Simulation summary

Formula & Space group & Functional & Remark & Result & expt. \\
\hline
monoclinic NaCrSi$_2$O$_6$ & C2/c & DFT-LDA & - & spin moment of Cr 2.27 μB & ordered moment = 2.3 μB (for Cr) \\
orthorhombic Cs$_2$CdGe$_3$Se$_8$ & P2$_1$2$_1$2$_1$ & r²SCAN0 & - & lattice constant a 7.775 Å; lattice constant b 13.251 Å; lattice constant c 17.898 Å & a = 7.705, b = 12.682, c = 17.821 Å (293 K, diffraction, on the paper's own axes) \\
triclinic K$_2$Au$_2$SnS$_4$ & P$\bar{1}$ & vdW-DF3-opt2 & - & theoretical band gap 1.48 eV & band gap = 2.78 eV \\
SrFe12O19 & P63/mmc & r²SCAN+rVV10 & - & lattice constant a 5.845 Å; lattice constant c 22.886 Å & a = 5.876 Å (magnetoplumbite) \\
cubic Cu$_2$MnIn & Fm$\bar{3}$m & r²SCAN+rVV10 & - & volume 14.5 Å³/atom & volume = 15.02 Å³/atom (diffraction) \\
orthorhombic Rh$_2$Si & Pnma & r²SCAN0 & - & formation energy -1.01 eV/atom & - \\
lawrencite (FeCl$_2$) & - & revPBE+D3 & D3 may have made this false; in its own antiferromagnetic order & net magnetic moment 0.00 μB/atom & saturation moment per atom = 1.467 μB (single crystal, in a saturating field, 4.2 K, saturation magnetisation above the metamagnetic transition) \\
ulexite (NaCaB$_5$O$_6$(OH)$_6$·5H$_2$O) & - & B3LYP & - & theoretical least direct gap 7.07 eV & - \\